Simulation summary

Q: What does the Bethe-Salpeter equation (on r²SCAN's bands, from G0W0's gap) give for As₄O₇ (space group R-3m, #166) (gap: G0W0)?
A: The calculated optical gap (first bright exciton, based on the G₀W₀ band gap) is 4.98 eV.

Q: What does DFT (r2SCAN) give for LuBi₂ReO₈ (space group C2, #5)?
A: The density is 5.92 g/cc and the cohesive energy E_c is 5.18 eV/atom.

Q: What does DFT (PBEsol) give for NaMgIn2 (space group P4/mmm)?
A: The electrical resistivity at 300 K is 8.3 micro-ohm cm.

Task: estimate the r²SCAN+rVV10 result for LaAl₃ (space group Pm-3m, #221) (spin polarisation off).
Answer: E_form -0.30 eV/atom
When LaAl3 (P63/mmc) is measured, the formation enthalpy is -176 kJ/mol (powder, direct calorimetry).